Nb₄HfC₂N₃ (space group R3m, rhombohedral), under biaxial strain of +1.6% in the (0001) plane by PBE → density of electronic states g(E) within roughly 0.2 eV on either side of the Fermi level 0.371 states/eV per atom
GaCuPCl (space group R3m, rhombohedral) by PBE → lowest zone-center optical phonon frequency (negative if imaginary) 36.61 cm-1
Sn₂C₃Si₃ (space group Cm, monoclinic), +1.5% [001] uniaxial strain by r2SCAN → V/N 15 Å³/atom
HfEuP₂ (space group R-3m, rhombohedral), under 1.5 GPa by PBEsol → total magnetic moment per atom 1.7 μB per atom
CrCuBaYO₅ (space group P4mm, tetragonal) by PET-OMat-S (machine-learned potential) (remark: without LO-TO splitting) → highest-frequency Γ mode without LO–TO splitting 583 cm-1
Al₂GaAs₃ (space group I-4m2, tetragonal), +2% [001] uniaxial strain by PET-MAD-S 1.6 (machine-learned potential) (remark: without LO-TO splitting) → highest-frequency Γ mode without LO–TO splitting 388 cm-1
ScNbFe4 (space group P-6m2), at 5 GPa by PBE → total magnetic moment per atom 0.9 μB per atom; vs experimental value: Sc0.5Nb0.5Fe2 (alloy, P63/mmc) at ambient pressure: saturation moment per atom = 0.1433 μB (4 K, magnetometry)
beta-quartz silica, (0001)-plane biaxial strain: +4.5%, cell clamped out of plane by PET-OMat-S (machine-learned potential) → energy relative to the unstrained structure 48.25 meV per atom, mean in-plane stress (negative in compression) 11.51 GPa
NiRuGeSi (space group P2₁/m, monoclinic) by PET-OMat-S (machine-learned potential) → V/N 14 Å³/atom
H₂CdGeO₄ (space group Pm, monoclinic) by PBE+D3(BJ) → CBM effective mass 0.26 m₀
ordered W₀.₂₅Mo₀.₇₅C (space group P6₃/mmc, hexagonal), under biaxial strain of +2.4% in the (0001) plane by LDA → computed E_g 0.0 eV
Re₂AuNaO₈ (space group I-4, tetragonal) by SevenNet-0 (machine-learned potential) → lowest zone-center optical phonon frequency (negative if imaginary) -26.00 cm-1
α-gallium by WC → computed E_g 0.0 eV; vs experimental value: band gap = 0 eV (a metal, no gap)
Ag₃V₉O₁₆ (space group P-4m2, tetragonal) by PBE+U → enthalpy of formation -2.1 eV per atom
hexagonal gadolinium oxide, -2% [11-20] uniaxial strain by PBEsol → unit-cell parameter a 3.727 angstrom, cell parameter along the c axis 5.858 angstrom, ρ 8.695 g cm⁻³, average nearest-neighbor distance 2.287 angstrom, minimum first-shell distance around O 2.224 angstrom, first-shell O bond distance (max.) 2.665 angstrom; vs experimental value: unstrained Gd2O3 (phase not stated): density = 7.41 g/cm³ (theoretical (fully dense))
Nb₂TaC₃ (space group P-3m1, trigonal), under biaxial strain of +0.8% in the (0001) plane by MACE-MPA-0 (machine-learned potential) → V/N 11 Å³/atom
In₂Pd₈Se (space group P4/mmm, tetragonal) by PBE → density of electronic states g(E) within roughly 0.4 eV on either side of the Fermi level 0.347 states/eV per atom
ZrSSe, 2D sheet by PBEsol → unit-cell parameter a 3.681 angstrom, average nearest-neighbor distance 2.587 angstrom, vertical height h between the lowest and highest atoms 3.025 angstrom, minimum first-shell distance around Se 2.681 angstrom, first-shell Se bond distance (max.) 2.681 angstrom
SbAlSe₂Te (space group R3m, rhombohedral) by r2SCAN (remark: doubtful: it includes the strain energy of another functional's geometry) → enthalpy of formation -0.4 eV per atom
Al₂LuYO₆ (space group P-3m1, trigonal), +1.2% [0001] uniaxial strain by MACE-MPA-0+D3(BJ) (machine-learned potential) → energy relative to the unstrained structure 0.858 meV per atom, σ_uniaxial (tensile > 0) 2.009 GPa
PbZnNiFe (space group P4mm, tetragonal) by LDA → total magnetic moment per atom 0.7 μB per atom
Sn₃Fe₁₃ (space group Pm-3m, cubic) by SevenNet-0 (machine-learned potential) (remark: without LO-TO splitting) → highest-frequency Γ mode without LO–TO splitting 246 cm-1
CdInAlO4 (space group R3m), on the lattice of MgInAlO4 by PBE → lowest zone-center optical phonon frequency (negative if imaginary) 55.87 cm-1
CsY2CAs (space group P4mm), -0.5% biaxial strain in the (001) plane by PBE → strain component in the direction normal to (001) 0.305 %